Calculations on Sr3Ni2MoO9 [P63/mmc] with PBE+U yield an atomic volume of 12.4 A^3/atom. Calculations on Hf3Ti5Si8 [Pm] ((001) in-plane biaxial strain of +1.5%) with DFT (PBE) yield an atomic volume of 16.2 A^3/atom. With DFT (PBEsol), we obtain for CsCl-type sodium bromide [Pm-3m] a total energy with respect to the NaCl-type structure of 129.6 meV atom⁻¹. With DFT (PBE), we obtain for Ca3SiSe [P3m1] a min. optical phonon freq. at Γ (imag. as negative) of 70.73 cm⁻¹. With DFT (PBE), we obtain for SrPbTi2O6 [P4/mmm] ((001) in-plane biaxial strain of +1%) (remark: doubtful) an electron band mass of 0.66 m_0. With TPSS, we obtain for Sr2HfRuO6 [C2/m] (remark: doubtful: it includes the strain energy of another functional's geometry) a ΔH_f of -2.65 eV per atom. With DFT (PBE), we obtain for AgAu3S2 [C2/m] (remark: doubtful: the gap is so narrow that the bands may be inverted) an electron band mass of 0.32 m_0. Calculations on Ga4P2AsSb [R3m] (fixed In4P2AsSb cell) with MACE-MPA-0 (machine-learned potential) (remark: without LO-TO splitting) yield an ω_max(Γ) of 271 cm⁻¹. With PET-OMat-S (machine-learned potential), we obtain for Cd3Zn3SeTe5 [Cm] a compression modulus of 39 GPa. With DFT (PBE), we obtain for LiCu2P2 [I4/mmm] (under uniaxial strain of +2.4% in the [001] direction) an atomic volume of 14.6 A^3/atom. Experimentally, unstrained LiCu2P2 (I4/mmm) has a volume of 14.43 Å³/atom (diffraction). With non-SCC DFTB (tight binding), we obtain for SiC (carborundum) [P63/mmc] (under uniaxial strain of -2% in the [11-20] direction) an energy difference ΔE with respect to the unstrained lattice of 5.605 meV atom⁻¹ and a tension-positive uniaxial stress of -7.543 GPa. With DFT (LDA), we obtain for SnGe3SSe3 [Pm] (+3% uniaxial strain along [001], other dimensions held) a harmonic mean of the directional hole effective masses of 0.293 m_0, an energy difference ΔE with respect to the unstrained lattice of 4.400 meV atom⁻¹ and a tension-positive uniaxial stress of 1.976 GPa.